HSE06 predicts that SnCu2BaS3Se (P1, no. 1) has a formation energy of -0.93 eV per atom.
PBEsol gives Pt8NiAu (P4/m) a formation energy of 0.01 eV per atom.
r2SCAN gives TiZn2GeO6 (R3, no. 146) a static dielectric constant of 28.4.
r2SCAN+SOC predicts that Cu4Hg (I4/m, no. 87) has a density of states within about 0.2 eV of the Fermi level of 0.275 states/eV per atom.
PBEsol+SOC gives MoAs2 (molybdenum diarsenide) (Pa-3, no. 205) a computed band gap of 0.00 eV. Measurements on MoAs2 (C2/m) find a band gap of 0 eV (a metal, no gap).
PBEsol gives ZnWO4 (zinc tungsten oxide) (I4_1/a, no. 88) (remark: doubtful: it relaxed to a cell whose proportions differ from the given one's by over 8%; without LO-TO splitting) a highest zone-center phonon of 872 cm⁻¹. In experiments on ZnWO4 (P2/c), the highest zone-centre phonon is 906.9 cm⁻¹ (Raman scattering).
PET-OMat-S (machine-learned potential) gives ZnNi2Mo (P4/mmm, no. 123) an elastic constant C44 of 121.7 GPa, a Poisson's ratio (Hill average) of 0.304, a longitudinal speed of sound in a polycrystal of 5.685 km/s, a transverse speed of sound in a polycrystal of 3.014 km/s and an elastic Debye temperature of 431.2 K.
HSE06 gives La2Rh4NiPtB2 (I4/mmm) a volume of 15.2 Å³ per atom.